DFT results

Al₅As₄Sb in R3m; DFT (LDA); directional harmonic mean hole mass ⟨1/mh*⟩⁻¹ 0.275 m_e
As₂SSe₂ in R3̄m, +3% (0001) biaxial strain, out-of-plane dimension fixed; r2SCAN+D3(BJ) (remark: without LO-TO splitting); highest Γ-point phonon frequency 254 1/cm
ZnIn₂S₂Se₂ in P1; DFT-PBEsol (remark: without LO-TO splitting); highest Γ-point phonon frequency 308 1/cm
Ru2Ni3 in C2/m; MACE-MPA-0 (machine-learned potential); frequency of the highest optical mode at Γ in the computed cell 254.6 1/cm
LaPtAs in I4₁md, biaxially strained by +1.5% in the (110) plane; hybrid DFT (HSE06); atomic volume 22.9 Å3/atom
Te in R3̄; DFT (r2SCAN); incompressibility 12 GPa; vs observed: Te (P3121): bulk modulus 23 GPa (298 K, isothermal)
Be₂SnSiAs₄ in I4̄, biaxially strained by -0.8% in the (110) plane; HISS (remark: without LO-TO splitting); highest Γ-point phonon frequency 579 1/cm
Ba4BiSb3O10 in P1; hybrid DFT (HSE06); vL (polycrystal) 3.292 km s⁻¹; polycrystalline shear wave velocity 1.834 km s⁻¹; Debye temperature derived from elastic moduli 229.4 K
SrZn2Cl4F2 in C2/m; r2SCAN+D4 (remark: doubtful: the cell and its end members may not have kept one structure); mixing enthalpy with respect to C2/m SrZn₂F₆ and C2/m SrZn₂Cl₆ 29.38 meV/atom
Zn4AsPN6 in Cm, +2% biaxial strain in the (010) plane, other dimensions held; DFT (r2SCAN); average nearest-neighbor distance ⟨dNN⟩ 1.813 Å; shortest P–neighbor distance in the first coordination shell 1.631 Å; longest center-to-vertex distance in the P coordination polyhedron 1.741 Å
KAgF₂ in P6₃/mmc, biaxially strained by +1.5% in the (112̄0) plane; PET-OMat-S (machine-learned potential); strain energy Es 1.489 meV/atom; half-trace of the in-plane stress tensor (compression negative) 0.925 GPa
alpha-Ga₂O₃ in R3̄c, ε_[11̄00] = +4.5%, uniaxial; GFN1-xTB (tight binding); strain energy Es 4.968 meV/atom; σ (uniaxial, tension positive) 2.810 GPa
Pd5AlGe in P4/mmm, on the lattice of Pd5SnGe; DFT-PBEsol; ρph(300 K) in the ab plane 15.50 uOhm cm; phonon contribution to the c-axis resistivity at 300 K 12.02 uOhm cm; electron-phonon coupling parameter 0.273; electron mean free path at 300 K 11.61 nm
K₃RbBeP₂ in R3m; DFT (r2SCAN); E_f -0.51 eV/atom
Sn₂GeSiO₈ in C2/m; B3PW91; calculated minimum vertical band gap 3.685 eV
BaGeAs₂O₈ in C2/m; HSE06+BSE; binding energy Eb of the lowest-energy direct exciton 0.729 eV; first bright exciton energy EX 4.491 eV; refractive index at 589 nm including excitonic effects 1.846
Sn4TeSeS6 in R3m; r2SCAN+SOC; directional harmonic mean hole mass ⟨1/mh*⟩⁻¹ 0.674 m_e; mixing enthalpy with respect to R3̄m Sn₂SeS₃ and R3̄m Sn₂TeS₃ 4.265 meV/atom
BeZnTe₂ in Pmc2₁; PET-OMAD-S+D3(BJ) (machine-learned potential); lowest zone-center optical phonon frequency (negative if imaginary) 45.40 1/cm; lattice thermal conductivity (κxx + κyy + κzz)/3 at 300 K 20.16 W m-1 K-1; κl,avg (300 K, no isotope scattering) 21.41 W m-1 K-1
SrZnO₂ in R3̄m, biaxially strained by +1.2% in the (0001) plane; DFT (r2SCAN); strain energy Es 1.048 meV/atom; half-trace of the in-plane stress tensor (compression negative) 1.054 GPa
Ba3GeO in Pm-3m; AM05; atomic volume 30.2 Å3/atom
MgMoO4 in C2/c; r2SCAN+rVV10; atomic volume 11.6 Å3/atom; vs observed: MgMoO4 (C2/m): volume 13.23 Å³/atom (293 K, diffraction)
Cs₄Au₂SbAs in Amm2; hybrid DFT (HSE06) (remark: without LO-TO splitting); highest Γ-point phonon frequency 201 1/cm
TaMoSi in Cmcm; r2SCAN+rVV10; calculated VBM–CBM gap 0.00 eV
CsRb2Br3 in P-3m1; DD-r2SCANH; calculated VBM–CBM gap 7.31 eV